DFT results

## TaNbSi2As2 (P4mm)
rev-vdW-DF2 results
volume: 16 Å^3/atom

## Sc4SnN2Se (P-6m2)
r2SCAN+SOC results
volume: 16 Å^3/atom

## AgCuTl2Se4 (I-42m)
PET-OMat-S (machine-learned potential) results
volume: 28 Å^3/atom

## Pd2Cu2InSn (I4mm), biaxially strained by +0.8% in the (110) plane
DFT-HSE06 results
volume: 17 Å^3/atom

## Ca2RhGaN (P4/mmm)
r2SCAN+SOC results
volume: 19 Å^3/atom

## B20 PtAl, +1.2% uniaxial deformation along [111]
DFT-PBEsol results
volume: 14 Å^3/atom

## Pt2SeS (Fmmm)
DFT-PBEsol results
volume: 20 Å^3/atom

## Ti3Co2In3 (P-62m)
DFT-PBEsol results
volume: 16 Å^3/atom

## Hf3SnO8 (I-42m)
DFT-PBEsol results
volume: 11 Å^3/atom

## NaCd2InSe3S (Cm)
DFT-r2SCAN results
volume: 29 Å^3/atom

## Rh5Sn (Cmmm)
mBEEF results
volume: 14 Å^3/atom

## Ta4Nb4NiPd3 (I4mm)
DFT-PBEsol results
volume: 16 Å^3/atom

## MgZn2Ga2O6 (R3m)
DFT-PBEsol results
volume: 11 Å^3/atom

## Ti5Pd (Cmmm)
MACE-MPA-0 (machine-learned potential) results
volume: 17 Å^3/atom

## CsBrF2 (Pnnm)
DFT-PBEsol results
volume: 27 Å^3/atom

## Ag2HgI4 (I-42m)
rVV10 results
volume: 38 Å^3/atom
expt.: Ag2HgI4 (I-4): volume = 36.01 Å³/atom (diffraction)

## IrAuCu2 (R3m)
DFT-HSE06 results
volume: 14 Å^3/atom

## SrCa2LaRh (P4/mmm)
DFT-HSE06 results
volume: 37 Å^3/atom

## BaMgAg2 (R-3m)
MACE-MPA-0 (machine-learned potential) results
volume: 30 Å^3/atom

## HfZrRh2Sb2 (R3m)
DFT-PBEsol results
volume: 20 Å^3/atom

## ZnAg2SnTe4 (I-42m)
MACE-MPA-0 (machine-learned potential) results
volume: 33 Å^3/atom

## Sc2HfCu (P4/mmm), +1% uniaxial strain along [001]
HSE12s+SOC results
volume: 21 Å^3/atom

## Lu2Ti2O7 (C2/m)
DFT-r2SCAN results
volume: 14 Å^3/atom

## Mn2FeCo3Si6 (C2/m)
PET-OMat-S (machine-learned potential) results
volume: 11 Å^3/atom

## Sr2Pt2GaGe (P4mm)
DFT-r2SCAN results
volume: 24 Å^3/atom

## CaZrN2 (R-3m), at 4.5 GPa
PET-OMat-S (machine-learned potential) results
volume: 13 Å^3/atom

## GdCuOSe (P4/nmm), +2.25% uniaxial deformation along [100]
DFT-r2SCAN results
volume: 17 Å^3/atom

## B2 IrAl (Pm-3m), -1.5% uniaxial deformation along [001]
DFT-PBEsol results
volume: 13 Å^3/atom

## Ba2AgCuSb2 (P-6m2)
DFT-HSE06 results
volume: 31 Å^3/atom

## Na6OTe2 (Fm-3m)
DFT (LDA) results
volume: 23 Å^3/atom

## Ba4Hf3O10 (I4/mmm), at p = 2 GPa
DFT-r2SCAN results
volume: 15 Å^3/atom

## LiZnP (P63mc)
optPBE-vdW results
volume: 16 Å^3/atom
expt.: LiZnP (F-43m): volume = 16.08 Å³/atom (diffraction)